First-principles data

Si₂CGe in P-4m2 by DFT-PBE => density of states within about 0.4 eV of the Fermi energy 0.189 states/eV per atom
Na₄SnO₄ (sodium orthostannate) in P-1, neutral tin-site vacancy, 36-site supercell, all Δμ = 0 relative to the elemental phases by RPBE (remark: doubtful: it includes the strain energy of another functional's geometry) => E_f 8.59 eV
beta-trisilicon tetranitride, aluminum substitutional on silicon, 1 in every 12 substituted by DFT (LDA) => substitution energy E_sub 1.53 eV
Li₂CaSi(110) surface in P4/mmm, 5.0 Å thin film by DFT-PBEsol (remark: doubtful: it includes the strain energy of another functional's geometry) => γ_surf 0.47 J/m^2
ScTaNb₂Re₂ in Imm2 by DFT-PBE => cell parameter a 5.301 angstrom, lattice constant b 5.460 angstrom, cell length c 7.515 angstrom
CsCNS in Pnma, antimony substitutional on sulfur, 12.5% Sb doping by r2SCAN+D3(BJ)-ATM => calculated largest eigenvalue gap in the neighborhood of the Fermi level 2.493 eV, calculated HOMO-LUMO gap 0.613 eV
Mn₂Fe₂Ni₃Pt₉ in I4/mmm by DFT-PBE => ρ_calc 15.74 g/cc, mean nearest-neighbour (NN) spacing 2.671 angstrom, cell parameter a 5.493 angstrom, cell length c 15.06 angstrom, average bond length from Ni to its 12 closest atoms 2.705 angstrom, average bond length from Pt to its 12 closest atoms 2.723 angstrom
PbGeCSi in R3m by PET-OMat-S (machine-learned potential) => VRH shear modulus G 36.86 GPa, VRH-averaged elastic modulus E 94.22 GPa, C11 140.7 GPa, C12 46.73 GPa, C13 28.50 GPa, C33 148.3 GPa
Zr₃TiSe₈ in Pmm2, nanosheet, 1L by DFT (LDA) (remark: doubtful) => electron affinity χ 5.62 eV
Li₂TaNbO₆ in R3 by DFT (LDA) => calculated E_gap 3.43 eV
ZnS (zinc(II) sulfide) in R3m, neutral zinc-site vacancy (site 1 of 4), supercell size: 32 atoms, chemical potential limit: Zn-rich by vdW-DF2 (remark: doubtful: it includes the strain energy of another functional's geometry) => E_f 3.53 eV
Bi2Te3, sheet by revTPSS => electron affinity χ 4.35 eV
CdZnTe₂, (110) thin film, approximately 9 Å thick, with S on the outermost Te sites by DFT-PBEsol => mean nearest-neighbour (NN) spacing 2.450 angstrom, distance between the outermost atomic planes 6.316 angstrom, separation between a replacement atom and the closest atom in the rest of the thin film 2.291 angstrom
alpha-tungsten monoboride by DFT-r2SCAN => density of states within about 0.4 eV of the Fermi energy 0.291 states/eV per atom
RuCuAl₂ in Cmme by DFT-PBE (remark: doubtful: it includes the strain energy of another functional's geometry) => E_form -0.48 eV per atom
3R-niobium disulphide, nanosheet, 1L by rev-vdW-DF2 (remark: doubtful: it includes the strain energy of another functional's geometry) => E_form -1.11 eV per atom
Ga₂Al₃Sb₅(11-20) surface in Cm, 8.7 Å thin film by vdW-DF-cx => ionization potential 4.83 eV
Al5InN6 in C2/m, (010) surface, 13.3 Å film by PBE0@PBE => electron affinity χ 3.46 eV
Sr₃HfTi₂O₉ in P4/mmm, barium substitutional on strontium (site 2 of 2), 1 in every 6 substituted by DFT-PBE => cell parameter a 4.040 angstrom, cell length c 12.02 angstrom, average nearest-neighbor distance at the 12-coordinate dopant site 2.855 angstrom, relative variation of the volume per atom 1.083 %
monoclinic zirconium oxide(010) surface in P2₁/c, 7.8 Å thin film by PET-OMat-S (machine-learned potential) => γ_surf 2.19 J/m^2; vs experiment: ZrO2 (monoclinic, P21/c): mean surface energy 3.4 J/m² (surface enthalpy, anhydrous surface, averaged over facets, calorimetry on nanoparticles)
CaH₂O₂, neutral oxygen-site vacancy in a sheet, supercell of 35 atoms by HSE06@PBE => calculated largest eigenvalue gap in the neighborhood of the Fermi level 4.231 eV, calculated HOMO-LUMO gap 4.231 eV
HgZnS2 in Cm by PBE0@PBE => calculated largest eigenvalue gap in the neighborhood of the Fermi level 2.316 eV, calculated HOMO-LUMO gap 2.316 eV
WVO₄ in Cmmm by DFT-PBE (remark: doubtful: it includes the strain energy of another functional's geometry) => E_form -2.12 eV per atom
ScGaO₃ in R32 by r2SCAN0 => calculated E_gap 6.91 eV
AgCuIn₄ in I422 by DFT-r2SCAN => mean atomic volume 20.9 A^3/atom
NbSiAs in P4/nmm by DFT-r2SCAN => calculated E_gap 0.00 eV; vs experiment: band gap 0 eV (a metal, no gap)
HfTiN₂(110) surface in P4/mmm, 4.3 Å thin film by DFT-r2SCAN (remark: doubtful: it includes the strain energy of another functional's geometry) => γ_surf 1.49 J/m^2
Cd2MgSe3 in I-4m2, (100) surface, 4.3 Å film by DFT (LDA) (remark: doubtful: it includes the strain energy of another functional's geometry) => γ_surf 0.41 J/m^2
CdO (cadmium(II) oxide), nanosheet by DFT-PBEsol => vacuum work function 4.41 eV
MnCo₃(111) surface in Pm-3m, 5.9 Å thin film by optB86b-vdW (remark: doubtful: it includes the strain energy of another functional's geometry) => γ_surf 2.88 J/m^2
anti-NiAs-type niobium mononitride, titanium substitutional on niobium, 25% Ti doping by DFT-PBEsol => density of states within about 0.4 eV of the Fermi energy 0.321 states/eV per atom
YGa₂, (11-20) thin film, approximately 13 Å thick, with Si on the outermost Ga sites by DFT-r2SCAN => calculated E_gap 0.00 eV